DFT results

We ran DFT (PBE) on Al3CuCo2W2 (space group Pmmm) (-0.75% isotropic strain within the (100) plane) and found that its atomic volume is 13.4 Å3/atom.

We ran MACE-MPA-0 (machine-learned potential) on Al2Sc2YN5 (space group R3m) and found that its lowest Γ-point phonon frequency excluding acoustic modes (imaginary reported as negative) is 106.3 1/cm.

We ran MACE-MPA-0 (machine-learned potential) on Al2Ga2NSb3 (space group Pm) and found that its E_form is -0.09 eV/atom.

When PdBr2 (palladium(II) bromide) (space group R-3m) is calculated with DFT (LDA) (remark: doubtful: the cell is unstable against strain in DFT), the polycrystalline shear modulus in the Voigt-Reuss-Hill approximation is 12.05 GPa, the Young's modulus E in the Hill approximation is 33.46 GPa, the elastic stiffness constant C11 is 70.51 GPa, the elastic stiffness constant C12 is 43.99 GPa, the elastic stiffness constant C13 is 38.25 GPa and the elastic stiffness constant C33 is 67.99 GPa.

When kesterite ZnAg2SiSe4 is calculated with PET-OMat-S (machine-learned potential), the lowest Γ-point phonon frequency excluding acoustic modes (imaginary reported as negative) is 26.24 1/cm.

When ZnCl2 (zinc chloride) (space group I-42d) is calculated with MACE-MPA-0 (machine-learned potential), the elastic stiffness constant C44 is 6.60 GPa, the Voigt-Reuss-Hill Poisson ratio ν_VRH is 0.240, the polycrystalline longitudinal sound velocity is 2.321 km s⁻¹, the transverse elastic wave velocity in the polycrystal is 1.357 km s⁻¹ and the elastic Debye temperature θ_D is 144.7 K.

We ran PBE+D3(BJ) on ZnCdSe2 (space group P3m1) and found that its atomic volume is 25.8 Å3/atom.

When a two-dimensional (2D) nanosheet of MoWTe4 is calculated with Stillinger-Weber (force field) (remark: without LO-TO splitting), the highest optical phonon frequency at Γ is 315 1/cm.

We ran DFT (r2SCAN) on AlNbTiC (space group P-3m1) (uniaxial strain ε = +1.2% along [0001]) and found that its unit-cell parameter a is 3.071 Å, its length of lattice vector c is 14.03 Å, its ρ_calc is 5.211 g/cm3, its mean nearest-neighbour distance is 2.334 Å, its d_min(Ti–first shell) is 2.115 Å and its distance from titanium to the furthest atom in its first coordination sphere is 2.115 Å.

In the lab, TiO2 (C2/m) shows a density of 3.73 g/cm³ (TiO2(B), monoclinic) and a = 12.197, b = 3.754, c = 6.535 Å (on the paper's own axes). We ran DFT (PBE) on titanium dioxide(B) (space group C2/m) and found that its ρ_calc is 3.620 g/cm3, its mean nearest-neighbour distance is 1.866 Å, its unit-cell parameter a is 12.29 Å, its unit cell dimension b is 3.763 Å, its length of lattice vector c is 6.627 Å and its lattice parameter β (conventional cell) is 107.0 °.

We ran DFT (PBE) on GaAl3O6 (space group Cm) (+1% uniaxial strain along [100]) and found that its distance from oxygen to the furthest atom in its first coordination sphere is 2.083 Å and its average strain perpendicular to the loading direction is -0.278 %.

We ran DFT (LDA) on ferroelectric lithium niobate (space group R3c) and found that its hole eff. mass (directional harmonic avg.) is 1.840 m_0.